{"formula": "NaLiTaNbO6", "sg": "R3", "xc": "HSE06@PBE", "calculated smallest direct gap [eV]": 5.225}
{"formula": "Zr4Co2In5", "sg": "P2/m", "case": "+3% biaxial strain in the (001) plane", "xc": "DFT-PBEsol", "longest distance from In to its first shell of neighbours [Å]": 3.352, "strain normal to the (001) plane [%]": -2.051}
{"formula": "ordered Hg0.25Zn0.75S", "sg": "Pm", "xc": "PET-MAD-S 1.6+D3(BJ) (machine-learned potential)", "volume [Å³ per atom]": 21}
{"formula": "pyrite-type ruthenium ditelluride", "xc": "DFT-r2SCAN", "volume [Å³ per atom]": 22, "experimental value": "volume 21.75 Å³/atom (diffraction)"}
{"formula": "Zn10SSe8Te", "sg": "Cm", "case": "-3% (001) biaxial strain", "xc": "PBE+D3(BJ)", "mean electron effective mass [electron masses]": 0.11}
{"formula": "CuBiO2", "sg": "R-3m", "xc": "DFT-PBE", "density [g/cm³]": 9.287, "mean distance to the nearest neighbour [Å]": 2.379, "lattice constant a [Å]": 3.570, "lattice constant c [Å]": 14.80, "mean distance from the Cu site to its 6 nearest neighbours [Å]": 2.354}
{"formula": "Hf3Co3Ge2Si", "sg": "P-62m", "xc": "DFT-PBEsol", "density [g/cm³]": 11.35, "mean distance to the nearest neighbour [Å]": 2.497, "lattice constant a [Å]": 6.296, "lattice constant c [Å]": 3.776, "mean distance from the Hf site to its 15 nearest neighbours [Å]": 2.936}
{"formula": "SbGaAlP3", "sg": "P3m1", "xc": "DFT-PBE", "volume [Å³ per atom]": 24}
{"formula": "Ta7TiC8", "sg": "Pmmm", "case": "-0.8% (001) biaxial strain", "xc": "PET-OMat-S (machine-learned potential)", "volume [Å³ per atom]": 11}
{"formula": "Zn2CdHgS4", "sg": "P-42m", "case": "cell parameters taken from Zn2CdHgSe4", "xc": "DFT-PBE", "calculated smallest direct gap [eV]": 0.490}
{"formula": "wurtzite ZnS", "sg": "P63mc", "xc": "GW (G0W0@LDA)", "calculated band gap [eV]": 3.4, "experimental value": "band gap 3.91 eV (2H, 2 K, gap at Gamma)"}
{"formula": "zinc blende lead selenide", "xc": "GW (G0W0@PBEsol)", "calculated band gap [eV]": 0.9, "experimental value": "PbSe (phase not stated): band gap 0.27 eV (bulk)"}
{"formula": "WTaCo6", "sg": "P-6m2", "xc": "DFT-PBE", "net magnetic moment [μB per atom]": 0.2}
{"formula": "Ca3Ga8", "sg": "Immm", "case": "+2% (001) biaxial strain", "xc": "DFT-PBEsol", "density of states within about 0.4 eV of the Fermi level [states/eV per atom]": 0.359, "energy relative to the unstrained cell [meV/atom]": 5.563, "mean in-plane stress, positive in tension [GPa]": 1.857}
{"formula": "rutile magnesium fluoride", "sg": "P42/mnm", "xc": "DFT-PBE", "lowest optical phonon at the zone centre (negative if imaginary) [cm⁻¹]": 91.33, "mean electronic relative permittivity": 1.971, "experimental value": "electronic permittivity 1.9 (rutile)"}
{"formula": "TiSi2GeO8", "sg": "P-1", "case": "at 8 GPa", "xc": "GW (G0W0@PBEsol)", "calculated band gap [eV]": 4.0}
{"formula": "Ag2CuSn", "sg": "P21/m", "case": "-0.75% biaxial strain in the (010) plane", "xc": "DFT-PBEsol", "density of states within about 0.2 eV of the Fermi level [states/eV per atom]": 0.246, "energy relative to the unstrained cell [meV/atom]": 0.868, "mean in-plane stress, positive in tension [GPa]": -1.029}
{"formula": "ScLiZr2O6", "sg": "I-42m", "xc": "SevenNet-l3i5 (machine-learned potential)", "lowest optical phonon at the zone centre (negative if imaginary) [cm⁻¹]": -236.4}
{"formula": "α-PbO2-type tin dioxide", "case": "under biaxial strain of +2% in the (010) plane, other dimensions fixed", "xc": "DFT-PBEsol", "mean distance to the nearest neighbour [Å]": 2.071, "shortest distance from O to its first shell of neighbours [Å]": 2.071, "longest distance from O to its first shell of neighbours [Å]": 2.130}
{"formula": "GeSiCSn", "sg": "P3m1", "xc": "PET-MAD-S 1.6 (machine-learned potential)", "volume [Å³ per atom]": 18}
{"formula": "PbSnSeTe", "sg": "R3m", "xc": "DFT-PBEsol", "density [g/cm³]": 7.439, "mean distance to the nearest neighbour [Å]": 3.047, "lattice constant a [Å]": 4.382, "lattice constant c [Å]": 21.45, "mean distance from the Pb site to its 6 nearest neighbours [Å]": 3.134}
{"formula": "Ta2NbSbO10", "sg": "Pm", "case": "ε = +2% along [100], all other strain components zero", "xc": "DFT-PBE", "energy relative to the unstrained cell [meV/atom]": 5.480, "uniaxial stress, positive in tension [GPa]": 6.220}
{"formula": "Ag2BiPS4", "sg": "C2/m", "xc": "PET-OMAD-S (machine-learned potential)", "volume [Å³ per atom]": 19}
{"formula": "FePtNi6", "sg": "P4/mmm", "xc": "MACE-MPA-0 (machine-learned potential)", "shear modulus (Hill average) [GPa]": 93.76, "Young's modulus (Hill average) [GPa]": 245.1, "elastic constant C11 [GPa]": 290.4, "elastic constant C12 [GPa]": 176.6, "elastic constant C13 [GPa]": 171.2, "elastic constant C33 [GPa]": 288.7}
{"formula": "TlScF4", "sg": "P4/mmm", "xc": "DFT-PBEsol", "lattice constant a [Å]": 3.993, "lattice constant c [Å]": 6.636, "density [g/cm³]": 5.106, "mean distance to the nearest neighbour [Å]": 2.177, "shortest distance from Sc to its first shell of neighbours [Å]": 1.982, "longest distance from Sc to its first shell of neighbours [Å]": 1.996}
{"formula": "La2YLuO6", "sg": "P3m1", "xc": "DFT-PBE", "mean electron effective mass [electron masses]": 1.09}
{"formula": "Ga4AlN5", "sg": "R3m", "xc": "r2SCAN+rVV10", "hole mass (harmonic mean over directions) [m_e]": 0.448}
{"formula": "NiAs-type iron(II) oxide", "case": "+1.5% uniaxial strain parallel to [11-20]", "xc": "PET-OMat-S (machine-learned potential)", "remark": "doubtful: it relaxed to a cell whose proportions differ from the given one's by over 8%", "energy relative to the unstrained cell [meV/atom]": -3.185, "uniaxial stress, positive in tension [GPa]": 2.303}
{"formula": "Sr2TiSnO6", "sg": "P4/mmm", "case": "at 8 GPa", "xc": "DFT-PBE", "volume [Å³ per atom]": 12}
{"formula": "Sr3Ti2PbO9", "sg": "P4/mmm", "xc": "DFT-PBE", "volume [Å³ per atom]": 13}
{"formula": "LiSbS2", "sg": "R-3m", "xc": "PET-OMAD-S (machine-learned potential)", "shear modulus (Hill average) [GPa]": 22.64, "Young's modulus (Hill average) [GPa]": 57.67, "elastic constant C11 [GPa]": 86.26, "elastic constant C12 [GPa]": 29.32, "elastic constant C13 [GPa]": 25.47, "elastic constant C33 [GPa]": 57.79}
{"formula": "Y2Ga2AlInN6", "sg": "P1", "case": "+0.8% (001) biaxial strain", "xc": "DFT-PBE", "longest distance from Ga to its first shell of neighbours [Å]": 2.056, "strain normal to the (001) plane [%]": -0.672}